DFT results

Compound & Space group & System & expt. & Method & Remark & V/N [Å3/atom] \\
\hline
HgCd$_6$Te$_7$ & I-4m2, no. 119 & - & - & MACE-MPA-0 (machine-learned potential) & - & 37 \\
C40 TiSi2 & P6222 & at 3 GPa & TiSi2 (Fddd) at ambient pressure: volume = 14.14 Å³/atom (diffraction) & LDA & - & 13 \\
Fe$_2$Sb$_3$ & R-3c, no. 167 & - & - & SevenNet-0 (machine-learned potential) & doubtful: it relaxed to a cell whose proportions differ from the given one's by over 8% & 20 \\
Cu$_2$CaGeTe$_4$ & I-4, no. 82 & - & - & r2SCAN & - & 31 \\
Mn$_2$YB$_6$ & #71 & - & - & SevenNet-l3i5 (machine-learned potential) & - & 9 \\
CaLaZn & I4mm, no. 107 & -1.6% uniaxial strain parallel to [100] & - & MACE-MPA-0 (machine-learned potential) & - & 31 \\
CsCl-type LuZn & - & - & volume = 21.27 Å³/atom (diffraction) & PBEsol & - & 20 \\
PbTi$_3$O$_7$ & P2$_1$/m, no. 11 & -1.5% uniaxial strain parallel to [010] & - & r2SCAN & - & 12 \\
β-SnS & Cmcm & -2% biaxial strain in the (010) plane & unstrained SnS (Pnma): volume = 24.19 Å³/atom (diffraction) & PBEsol & - & 22 \\
Hf3CoNi2Si3 & P3m1 & +4.5% uniaxial strain along [0001] & - & SevenNet-0 (machine-learned potential) & - & 16 \\
Sr2BO3Br & P321 & - & - & vdW-DF3-opt2 & - & 22 \\
WV$_2$C & Cmcm, no. 63 & +2% uniaxial strain parallel to [100] & - & PBEsol & - & 11 \\
CrWPt$_6$ & P-6m2, no. 187 & - & - & r2SCAN-L & - & 15 \\
Sc$_2$In$_4$Te$_3$S$_5$ & Pm, no. 6 & - & - & r2SCAN+D3(BJ) & - & 28 \\
ordered TaW$_{0.8}$Mo$_{0.2}$ & P4/mmm, no. 123 & -1.5% uniaxial strain parallel to [110] & - & EAM (force field) & - & 17 \\
antifluorite rubidium oxide & - & P = 0.5 GPa & Rb2O (Fm-3m) at ambient pressure: volume = 25.52 Å³/atom (diffraction) & WC & - & 25 \\
Rh$_2$RuAl$_4$ & R3m, no. 160 & -1% equibiaxial strain in (0001) & - & PBEsol & - & 14 \\
Ti$_4$CoNiAl$_5$ & Pm, no. 6 & -3% equibiaxial strain in (010) & - & PBEsol & - & 15 \\
magnesium orthotitanate (Mg$_2$TiO$_4$) & Imma, no. 74 & -2.4% equibiaxial strain in (010) & - & HSE06 & - & 10 \\
Zr$_3$VIn$_2$C$_2$ & P3m1, no. 156 & - & - & HSE06 & - & 17 \\
MgTaCo$_4$Ga$_2$ & P4/mmm, no. 123 & - & - & PBEsol & - & 12 \\
HfZr$_3$Mo$_2$Si$_4$ & Amm2, no. 38 & -1% equibiaxial strain in (001) & - & PET-OMAD-S (machine-learned potential) & - & 16 \\
ordered In$_{0.875}$Al$_{0.125}$Sb & Amm2, no. 38 & -2% uniaxial strain parallel to [010] & - & HSE06 & - & 34 \\
Zr2CuAl & P4/mmm & - & - & PBEsol & - & 18 \\
Pt4CoRhCu8 & P2/m & - & - & PBEsol & - & 13 \\
Ga$_4$NP$_2$Sb & Pm, no. 6 & - & - & r2SCAN & - & 20 \\
Zr3NbGa2C2 & P-6m2 & - & - & PBEsol & - & 16 \\
Si$_2$CGe & Pmc2$_1$, no. 26 & -0.5% equibiaxial strain in (100) & - & r2SCAN-L & - & 15 \\
Co$_2$Sn$_3$ & C2/m, no. 12 & - & - & r2SCAN & - & 19 \\
Pt$_9$AuSn$_2$ & P4/mmm, no. 123 & +3% equibiaxial strain in (001) & - & PBEsol & - & 16 \\
stannite Cu2ZnSiS4 & I-42m & -0.8% biaxial strain in the (110) plane & unstrained Cu2ZnSiS4 (Pmn21): volume = 18.26 Å³/atom (296 K, diffraction) & r2SCAN & - & 18 \\
Cd$_6$S$_2$SeTe$_3$ & Cm, no. 8 & +1% equibiaxial strain in (001) & - & PET-OMAD-S+D3(BJ) (machine-learned potential) & - & 29 \\